ferroelectric LiNbO3 in R3c, +2.4% uniaxial strain along [0001], other dimensions held
functional: HSE
calculated smallest direct gap: 5.080 eV
measured: unstrained LiNbO3 (R3c): smallest direct gap = 4.3 eV (single crystal, 298 K, direct transition)

NaAsSe2 in R3m
functional: HSE
calculated smallest direct gap: 1.787 eV
measured: NaAsSe2 (gamma, monoclinic Pc): band gap = 1.87 eV (powder, 300 K, diffuse reflectance)

Cs2Zn2AsSb in P-6m2
functional: HSE
calculated smallest direct gap: 0.335 eV

Sn3NO4F3 in R3
functional: DD-r2SCANH
calculated smallest direct gap: 3.987 eV

6H-SiC in P63mc
functional: WC
calculated smallest direct gap: 3.054 eV
measured: SiC (3C, F-43m): smallest direct gap = 6.0 eV (298 K)

Ca5B3O9F in Cm, +1.5% uniaxial strain along [010]
functional: DD-r2SCANH
calculated smallest direct gap: 8.060 eV

Sn3SeS5 in P3m1, +1.5% biaxial strain in the (0001) plane
functional: evGW0@r2SCAN
calculated smallest direct gap: 2.264 eV

BaZnBO3F in P-6, +3% biaxial strain in the (11-20) plane, other dimensions held
functional: HSE
calculated smallest direct gap: 5.821 eV

GeBi4Te7 in P-3m1, -1.6% uniaxial strain along [11-20]
functional: DD-r2SCANH
calculated smallest direct gap: 0.892 eV
measured: unstrained GeBi4Te7 (P-3m1): band gap = 0.21 eV (powder, temperature dependence of resistivity in the intrinsic region)

ordered Cd0.6Zn0.4S in I-4m2
functional: mBEEF
calculated smallest direct gap: 2.152 eV

YScAl2N4 in R3m
functional: HSE
calculated smallest direct gap: 2.305 eV

CsRbBr2 in R-3m, at 3 GPa
functional: HISS
calculated smallest direct gap: 6.386 eV

GaAl2N3 in P6_3mc, +1% biaxial strain in the (0001) plane
functional: SCAN+rVV10
calculated smallest direct gap: 3.644 eV
measured: GaAl2N3 (alloy, P63mc): band gap = 4.87 eV (film, optical transmittance and reflectance)

CdZn2S3 in Cc, at 2 GPa
functional: DD-r2SCANH
calculated smallest direct gap: 3.459 eV

NaLi2SeCl in I4mm
functional: HSE
calculated smallest direct gap: 3.694 eV

LiBiW2O8 in I-4
functional: LDA
calculated smallest direct gap: 3.369 eV